Computed values

According to MACE-MPA-0 (machine-learned potential), rhombohedral MoRuN2 (R-3m, #166) has a volume of 10.1 Å³/atom.
According to DFT-PBEsol, trigonal Ta2SrPb3O9 (P-3m1, #164) has a volume of 15.5 Å³/atom.
At the SG4 level, trigonal ordered Si0.5Sn0.5 (P-3m1, #164) (under uniaxial strain of +1% in the [11-20] direction) shows a volume of 26.8 Å³/atom.
At the mBEEF level, trigonal CdHgMg2Te4 (P3m1, #156) shows a volume of 34.4 Å³/atom.
According to DFT-PBEsol, cubic ZnNi7 (Fm-3m, #225) has a volume of 10.6 Å³/atom.
According to optB88-vdW, monoclinic PbH4 (C2/c, #15) (pressure: 2 GPa) has a volume of 12.9 Å³/atom.
At the optB88-vdW level, trigonal MoW5N6 (P3m1, #156) shows a volume of 11.9 Å³/atom.
At the DFT-r2SCAN level, monoclinic Ta2BaS6 (C2/m, #12) shows a volume of 27.1 Å³/atom.
At the PET-OMAD-S (machine-learned potential) level, orthorhombic SnTi4N2 (Cmcm, #63) shows a volume of 13.0 Å³/atom.
According to DFT-PBEsol, tetragonal AuCdBa6 (I4/mmm, #139) has a volume of 45.1 Å³/atom.
At the DFT-r2SCAN level, MgPbSn2Te4 (Cmmm) shows a volume of 31.4 Å³/atom.
Measurements on Ca2NiN2 (I4/mmm) find a volume of 15.56 Å³/atom (297 K, diffraction). According to DFT-PBEsol, Ca2NiN2 (C2/m) has a volume of 14.7 Å³/atom.
At the rev-vdW-DF2 level, monoclinic Sc2Sb2Se3Te3 (Pm, #6) shows a volume of 28.2 Å³/atom.
According to SevenNet-0 (machine-learned potential), cubic Hf4BP3 (Pm-3m, #221) has a volume of 17.0 Å³/atom.
At the DFT-r2SCAN level, tetragonal Mo2Ti5 (I4/mmm, #139) shows a volume of 16.7 Å³/atom.
According to r2SCAN+rVV10, triclinic C20H10N4S2 (P-1, #2) (pressure: 2 GPa) has a volume of 9.9 Å³/atom.
At the DFT (LDA) level, orthorhombic PtMg2Sr (Cmcm, #63) shows a volume of 23.3 Å³/atom.
At the MACE-MPA-0 (machine-learned potential) level, tetragonal CrMo4Si3 (I4/mcm, #140) shows a volume of 13.7 Å³/atom.
According to r2SCAN+D3(BJ)-ATM, triclinic C16H14IN3S2 (P1, #1) (pressure: 4.5 GPa) has a volume of 9.2 Å³/atom.
At the r2SCAN+SOC level, trigonal Ni2PtRu6 (P-3m1, #164) (pressure: 1.5 GPa) shows a volume of 13.2 Å³/atom.
At the DFT-PBEsol level, monoclinic In3PAsSb (Pm, #6) ((001) plane strained biaxially by -1%) shows a volume of 28.8 Å³/atom.
In the lab, unstrained MoNi4 (I4/m) shows a volume of 11.66 Å³/atom (diffraction). At the PET-OMAD-S (machine-learned potential) level, MoNi4 (I4/m) (-2% biaxial strain in the (110) plane) shows a volume of 11.0 Å³/atom.
At the DFT-PBEsol level, tetragonal ZnTl2F4 (I4/mmm, #139) ((001) plane strained biaxially by -1%) shows a volume of 16.4 Å³/atom.
When UAsS (P4/nmm) is measured, the volume is 20.18 Å³/atom (diffraction). According to DFT-r2SCAN, UAsS (P4/nmm) has a volume of 21.5 Å³/atom.